Within HSE06, ordered Sn₀.₅Ge₀.₅F₃ (space group #148) is found to have a calculated E_gap of 5.45 eV.
BaSc₂Si₃O₁₀ (space group #11) was studied in r²SCAN, where its calculated E_gap equals 5.42 eV.
Within HSE06, K₃PO₂S₂ (space group #62) is found to have a calculated E_gap of 4.85 eV.
Within DD-r²SCANH with spin-orbit coupling, BiCd2O2(AsO4) (space group Cmc21) is found to have a calculated E_gap of 4.67 eV.
Within r²SCAN+D4, TeCl₂F₂ (space group #15) is found to have a calculated E_gap of 4.32 eV.
Within HSE06, matlockite-type SrBrF (space group P4/nmm) is found to have a calculated E_gap of 6.47 eV.
Within LDA, layered perovskite Sr₂Nb₂O₇ (space group #36) is found to have a calculated E_gap of 2.67 eV. Experimentally, it has a band gap of 4.1 eV ((110) layered perovskite).
Within r²SCAN, Ba₂NiSi₃ (space group #189) is found to have a calculated E_gap of 0.00 eV.
Within an optimally tuned hybrid with spin-orbit coupling, SrCd₂P₂ (space group #164) is found to have a calculated E_gap of 1.44 eV. In experiments on it, the band gap is 1.29 eV (a direct gap, at 298 K, by photoluminescence, on a powder).
Within HSE06, SrPb₂Cl₆ (space group #157) is found to have a calculated E_gap of 4.05 eV.
Within DD-r²SCANH with spin-orbit coupling, fresnoite (Ba₂TiSi₂O₈) is found to have a calculated E_gap of 7.66 eV.
vacancy-ordered double perovskite K₂PdCl₆ was studied in HSE06, where its calculated E_gap equals 2.16 eV.
AuAlTe2 (space group Ibam) was studied in HSE06, where its calculated E_gap equals 1.53 eV.
K2PdH8F12 (space group P-1) was studied in HSE06, where its calculated E_gap equals 3.99 eV.
Within DD-r²SCANH with spin-orbit coupling, NbSBr₂ (space group #5) is found to have a calculated E_gap of 1.98 eV.
Within GW (G₀W₀@r²SCAN), Zn₂P₂Se₆ (space group #148) (start: r²SCAN) is found to have a calculated E_gap of 2.45 eV.
Within HSE06, KAuS₂ (space group #12) is found to have a calculated E_gap of 1.51 eV.
Within HSE06, Ba2AuSb (space group Fm-3m) is found to have a calculated E_gap of 0.98 eV.
Within PBE, SrRuSi₃ (space group #107) is found to have a calculated E_gap of 0.00 eV.
Y3Mg3RuCl (space group P4/nmm) was studied in r²SCAN+rVV10, where its calculated E_gap equals 0.00 eV.
Within r²SCAN, CaZn(SeO₃)₂ (space group #14) is found to have a calculated E_gap of 4.32 eV.
Within r²SCAN, WGaGe₂ (space group #136) is found to have a calculated E_gap of 0.00 eV.
Ba₂HfSnO₆ (space group #225) was studied in HSE06, where its calculated E_gap equals 5.91 eV.
Within G0W0 with spin-orbit coupling, LiSb₃O₄Br₂ (space group #1) is found to have a calculated E_gap of 3.84 eV.